DFT results

Task: estimate the PET-OMat-S (machine-learned potential) result for Sb3O7F [Cmmm] (+2% biaxial strain in the (010) plane).
Answer: cell volume per atom 12.9 Å³ per atom

Task: estimate the PBEsol result for Cu₆AlSn [Pmm2] (+3% uniaxial strain along [001]).
Answer: a 4.198 Å, length of lattice vector b 5.268 Å, c lattice constant 4.727 Å, calculated density 8.372 g cm⁻³, mean nearest-neighbor separation 2.550 Å and minimum first-shell distance around Sn 2.634 Å

Task: estimate the MACE-MPA-0 (machine-learned potential) result for TlSbSn₂O₆ [Amm2] (remark: without LO-TO splitting).
Answer: highest-frequency Γ mode without LO–TO splitting 636 1/cm

Task: estimate the PBEsol+D3(BJ) result for Zn₃S₂Se [Cm] (remark: doubtful: it includes the strain energy of another functional's geometry).
Answer: enthalpy of formation -0.77 eV/atom

Q: What does PBEsol give for GeSc₂SeTe₃ [Imm2] (-1.5% biaxial strain in the (100) plane)?
A: The maximum distance from Sc to its first-shell neighbors is 2.936 Å and the relative change in the (100) interplanar spacing is 0.282 %.

Task: estimate the PBE result for Ga₂Al₂N₃P [Cm].
Answer: enthalpy of formation -0.57 eV/atom

Q: What does EAM (force field) give for Ti₂Al₃ [R3̄m]?
A: The C44 is 13.53 GPa, the ν_H is 0.346, the longitudinal sound speed in the polycrystalline material is 4.966 km s⁻¹, the aggregate shear-wave velocity V_S is 2.410 km s⁻¹ and the elastic-constant Debye temperature T_D is 311.2 K.

Task: estimate the PBEsol result for SrHfRu2Ge2 [Pmn21] (+2% uniaxial strain along [010]).
Answer: calculated energy band gap 0.00 eV

Task: estimate the MACE-MPA-0+D3(BJ) (machine-learned potential) result for Mg₂ZnCl₆ [C2/m] (+2% biaxial strain in the (001) plane).
Answer: energy relative to the unstrained structure 4.973 meV/atom and mean in-plane normal stress in the tension-positive convention 1.789 GPa

Q: What does MACE-MPA-0 (machine-learned potential) give for CuAlC2O6 [R-3]?
A: The frequency of the lowest Γ-point optical mode (negative values denote imaginary frequencies) is 86.57 1/cm.

Q: What does r2SCAN give for Y₂ScAlO₆ [I4/m] (at 4 GPa)?
A: The a is 5.355 Å, the c lattice constant is 7.637 Å, the calculated density is 5.242 g cm⁻³, the mean nearest-neighbor separation is 1.970 Å and the average Y-site bond length (4 nearest neighbors) is 2.333 Å.

Q: What does PBE+D3(BJ) give for ordered ZrS₀.₂₅Se₁.₅Te₀.₂₅ [Pm]?
A: The cell volume per atom is 24.7 Å³ per atom.

Task: estimate the PBE+U result for NaMnSi2O6 [C2/c].
Answer: cell volume per atom 11.1 Å³ per atom
In experiments on it, the volume is 10.60 Å³/atom (diffraction).

Q: What does LDA give for WNbS₂Se₂ [P3m1] (+0.8% biaxial strain in the (0001) plane)?
A: The average DOS within approximately ±0.2 eV of the Fermi level is 0.467 states/eV per atom.

Q: What does optB88-vdW give for Zr4Al2CO [P-31m]?
A: The average DOS within approximately ±0.4 eV of the Fermi level is 0.400 states/eV per atom.

Task: estimate the HSE03 result for CsCu₂Br₃ [Cmcm] (on the lattice of CsCu2Cl3).
Answer: calculated smallest direct gap 3.050 eV
Experimentally, unstrained CsCu2Br3 (Cmcm) has an optical gap of 3.89 eV (powder, photoluminescence excitation peak at room temperature).